First-principles data

formula	symmetry	system	functional	result	experimental value
tetragonal Sr2FeO3Cl	P4/nmm, no. 129	-1.5% axial strain in the [110] direction	PBEsol	highest spin magnetic moment among all atomic sites 3.457 μB; ΔE vs. the undeformed cell 1.952 meV per atom; uniaxial stress (tension positive) -2.383 GPa	Sr2FeO3Cl (P4/nmm): ordered moment 3.93 μB (for Fe, at 4 K, by neutron diffraction, on a powder)
hexagonal manganese sulfide (MnS)	P63/mmc, no. 194	at 10 GPa	HSE06	highest spin magnetic moment among all atomic sites 3.896 μB	MnS (α, Fm-3m) at ambient pressure: ordered moment 5 μB (for Mn, low temperature, neutron diffraction)